Calculated properties

* wurtzite InAs (P63mc), (10-10) surface, 14.9 Å film: DFT-PBEsol computed minimum direct band gap 0.412 eV; vs observed: InAs (wurtzite, P63mc): band gap = 0.48 eV (nanostructure, 10 K, polarized photocurrent spectroscopy)
* Bi2Te2Se (R-3m): revPBE+D3 (remark: doubtful: the gap is so narrow that the bands may be crossed or inverted) computed minimum direct band gap 0.093 eV; vs observed: band gap = 0.3 eV (n-type)
* ordered Sc0.5In0.5N (R-3m, rhombohedral): hybrid DFT (HSE06) computed minimum direct band gap 3.454 eV
* ordered Sn0.5Ge0.5 (10-10) surface (P6_3mc, hexagonal), H-capped slab of thickness 11.1 Å: rev-vdW-DF2 (remark: doubtful: the gap is so narrow that the bands may be crossed or inverted) computed minimum direct band gap 0.131 eV
* ordered Sn0.5Si0.5O2 (010) surface (Cmmm, orthorhombic), 6.4 Å slab: LAK computed minimum direct band gap 2.364 eV
* Mg2ZnO3 (001) surface (Immm, orthorhombic), 13.6 Å slab: HSE06@PBE computed minimum direct band gap 3.067 eV
* Lu2In3N5 (Immm, orthorhombic): HSE06@PBE computed minimum direct band gap 1.208 eV
* HfO2 (P42/nmc): HSE03 computed minimum direct band gap 6.192 eV; vs observed: HfO2 (phase not stated): smallest direct gap = 5.9 eV
* calcium nitride bromide (11-20) surface (R-3m, rhombohedral), 7.3 Å slab: PBE+D4 computed minimum direct band gap 1.251 eV
* ordered W0.5Mo0.5Te2 (Cm, monoclinic): hybrid DFT (HSE06) computed minimum direct band gap 1.426 eV
* PtS2 (P-3m1), sheet, 2 layers: hybrid DFT (HSE06) computed minimum direct band gap 1.966 eV
* chalcopyrite cadmium tin arsenide (110) surface, 4.3 Å slab: HSE06+D3(BJ) computed minimum direct band gap 1.772 eV; vs observed: bulk CdSnAs2 (I-42d): band gap = 0.22 eV (polycrystal, 98% dense, thermal activation of high-temperature resistivity)
* InGaSe2 (P3m1), sheet, 4 layers: PBEsol+D3 computed minimum direct band gap 0.653 eV
* rutile germanium dioxide (100) surface, 11.1 Å slab: PBE+D3 computed minimum direct band gap 1.992 eV; vs observed: bulk GeO2 (rutile, P42/mnm): band gap = 4.68 eV
* CdI2-type tin diselenide, two-dimensional (2D) nanosheet, 2-layer stack: HSE06@PBE computed minimum direct band gap 1.546 eV; vs observed: bulk SnSe2 (CdI2 type, P-3m1): smallest direct gap = 1.97 eV (single crystal, 77 K, allowed direct transitions, optical absorption edge)
* MoSTe (P-3m1, trigonal), two-dimensional (2D) nanosheet, 1 monolayer: DFT (LDA) computed minimum direct band gap 1.579 eV